Calculated properties

## Dy2VAsO8 (I-4m2), 1 + 1 superlattice
HSE06 hybrid DFT results
magnetic moment: 0.83 μ_B/atom

## EuCuSeF (No. 129)
MS-PBEl results
magnetic moment: 1.75 μ_B/atom

## MnCoGe (No. 194)
DFT (PBEsol) results
magnetic moment: 0.95 μ_B/atom
experiment: net moment = 0.927 μB/atom

## MnFeIr4Co2 (Pmmm), 1 + 1 superlattice
DFT (PBEsol) results
magnetic moment: 0.60 μ_B/atom

## CoPtNi (No. 187)
WC results
magnetic moment: 0.99 μ_B/atom

## NbMnNi2 (No. 139)
r2SCAN meta-GGA results
magnetic moment: 0.70 μ_B/atom

## Ni3Cu (No. 12)
r2SCAN meta-GGA results
magnetic moment: 0.46 μ_B/atom

## ErPS4 (No. 141)
TASK results
magnetic moment: 0.50 μ_B/atom

## MoWCoNi (No. 129), 1 + 1 superlattice
DFT (PBEsol) results
magnetic moment: 0.10 μ_B/atom

## Ir3Co (No. 139)
r2SCAN meta-GGA results
magnetic moment: 0.61 μ_B/atom

## Zn2VSe2S2 (No. 81), 2 + 2 superlattice
PBEsol+SOC results
magnetic moment: 0.14 μ_B/atom

## V6GaNi (No. 200), 1 + 1 superlattice
MS-B86bl results
magnetic moment: 0.32 μ_B/atom

## Ru3Co2Cu (P3m1)
r2SCAN meta-GGA results
magnetic moment: 0.61 μ_B/atom

## Zr4CoRh (P4/nmm), 2 + 2 superlattice
r2SCAN meta-GGA results
magnetic moment: 0.23 μ_B/atom

## D03 Fe3Ga
WC results
magnetic moment: 1.48 μ_B/atom

## LaGdTa2O8 (No. 2), 2 + 2 superlattice
r2SCAN meta-GGA results
magnetic moment: 0.58 μ_B/atom